Crystal, Symmetry, Case, measured, Method, Remark, Average electron effective mass [m₀]
Ge4SSeTe2, #10, -, -, optB88-vdW, doubtful, 0.13
NbTaLi2O6, #146, -, -, PBEsol, doubtful, 1.33
SnSiO4, #65, (010)-plane biaxial strain: +0.5%, -, PBE, -, 0.25
InSc2YN4, #139, -, -, PBE, -, 0.33
InHF2, #123, "(001)-plane biaxial strain: -2.4%, cell clamped out of plane", -, PBEsol+D3(BJ), -, 0.30
PtHf2S5Se, -, 2D sheet, -, PBEsol, -, 1.35
cuprite Cu2O, -, (110)-plane biaxial strain: +2.4%, "unstrained Cu2O (cuprite, Pn-3m): electron mass = 1 m_e (single crystal, 1.2 K, magneto-absorption up to 32 T with exciton level fit)", PBEsol+D3(BJ), -, 1.11
Ta2AgLiO6, #146, -, -, PBE, -, 0.93
CuNaS, #129, (001)-plane biaxial strain: +3%, -, WC, doubtful: the gap is so narrow that the bands may be inverted, 0.09
TiZrPb2O6, #25, -, -, PBE, doubtful, 1.18
ZrCe3O8, #12, (100)-plane biaxial strain: +0.75%, -, PBEsol, doubtful, 7.40
calcite-type ScBO3, -, -, -, PBEsol, -, 1.42
HfZr2SiO8, C222, -, -, PBE, -, 0.87
AlInO3, #8, -, -, SCAN, -, 0.29
MgSe, P63mc, +2.4% shear strain between [11-20] and [1-100], -, SCAN, -, 0.21
SnGeO2, #36, -, -, LDA, -, 0.45